Calculated properties

Crystal & Symmetry & Case & measured & Method & Result \\
\hline
FeGe2 & I4/mcm & -0.8% uniaxial strain along [001] & unstrained FeGe2 (tetragonal Al2Cu type, I4/mcm): ordered moment 1.2 μB (for Fe) & r2SCAN+rVV10 & density of states within about 0.2 eV of the Fermi level 0.391 states/eV per atom; spin polarisation near the Fermi level -7.75 %; largest spin moment on one atom 1.976 μB \\
Au2InSn2Sb & P-4m2 & - & - & SOGGA & density of states within about 0.2 eV of the Fermi level 0.413 states/eV per atom \\
Ni-Au compound Ni$_4$Au & R$\bar{3}$m & under 4 GPa & - & PBEsol & density of states within about 0.2 eV of the Fermi level 1.506 states/eV per atom; spin polarisation near the Fermi level -75.67 %; largest spin moment on one atom 0.680 μB \\
ZrZnSb$_2$ (zirconium zinc antimonide) & Amm2 & cell parameters taken from ZrAlSb$_2$ & - & SCAN & density of states within about 0.2 eV of the Fermi level 0.587 states/eV per atom \\